Simulation summary

[r²SCAN] Pt (Fm-3m), (111) face, slab: large: adsorption energy of O by r2SCAN = 1.23 eV
[r²SCAN] VWO4 (Pbcn) (remark: the magnetic order is undecided): largest atomic moment = 1.67 μB, magnetisation = 0.00 T, size of the spin polarisation at Fermi level = 0.00 %, lead of parallel spins over the best other order = -16 meV per magnetic atom
[a hydrogen-like model (on r²SCAN+rVV10's band mass)] ordered CdTe0.2Se0.8 (P3m1), lutetium replacing cadmium (remark: a hydrogen-like estimate): defect's donor level by HSE06, below the conduction-band bottom = 0.02 eV, defect's deepest level by HSE06, from the nearer band edge = 0.02 eV
[r²SCAN] ordered Ag2ZnSiSe3.875S0.125 (P1), (100) face: surface energy = 0.3 J/m²
[r²SCAN] MgZn3S4 (P-43m): formation energy = -1.1 eV per atom
[r²SCAN] ordered Hf0.5Zr0.5 (P-6m2), (10-12) face: surface energy = 2.0 J/m²
[r²SCAN+rVV10] La5As4Te (Immm), (001) face: work function = 3.0 eV
[HSE06] CaBiTaO5 (P1): magnetic moment = 0.0 μB per atom
[derived from r²SCAN, and from the RPA on the lowest face (on RPBE's orbitals, with r²SCAN's relaxation)] LiBeP (P4/nmm): Griffith toughness by the RPA = 0.342 MPa √m
[r²SCAN] La4Pd8Pt12Si12H (Pm), spin-paired calculation: formation energy = -0.9 eV per atom
[HSE06] Ca3AsN (Pnma): calculated band gap = 1.7 eV
[r²SCAN+rVV10] TaIn31Sn16S16 (P1): largest atomic moment = 0.80 μB, magnetisation = 0.00 T
[r²SCAN] B1 TiC, (100) face (remark: on (100), O next to Ti, H to C and Ti): barrier to splitting adsorbed H2O in r2SCAN = 0.54 eV, transition-state energy for splitting H2O in r2SCAN = -0.031 eV
[r²SCAN] Mg3Co2O7 (P2/c): volume = 9 Å³ per atom
[r²SCAN] LaRh3Ga2 (P6/mmm): magnetic moment = 0.0 μB per atom
[r²SCAN] Mn3Pd7 (C2/m), (40-1) surface: surface energy = 1.8 J/m²
[r²SCAN] ScZr3N4 (Pm-3m), native nitrogen interstitial: volume that one added N atom takes up = 12.7 Å³, change of the cell's net moment with one N atom added = 0.00 μB
[r²SCAN] Ba2SnGeF12 (R-3), no spin: volume = 14 Å³ per atom
[HSE06 with spin-orbit coupling] Ni3Bi2S2 (I2_13): calculated band gap = 0.0 eV; vs measured: Ni3Bi2S2 (C2/m): band gap 0 eV (a metal, no gap)
[HSE06] Rb2SrNb2O7 (Fmm2): calculated band gap = 3.2 eV
[r²SCAN] wurtzite ZnO (P6_3mc): hole mass in the heaviest direction = 2.68 mₑ, holes' distance to the next band at their edge = 0.00 eV, holes' least distance to the next band, among the states near their edge = 0.00 eV, distance from the holes' edge to the other spin's = 0.00 eV; vs measured: hole mass 0.59 m_e (wurtzite)
[r²SCAN+rVV10] CrIn3Al8Sb12 (P1) (remark: the magnetic order is undecided): magnetic moment = 0.1 μB per atom
[HSE06] MgBe2Se3 (Cmc2_1): calculated least direct gap = 4.44 eV
[r²SCAN] W2B (I4/mcm), (103) surface: work function = 4.7 eV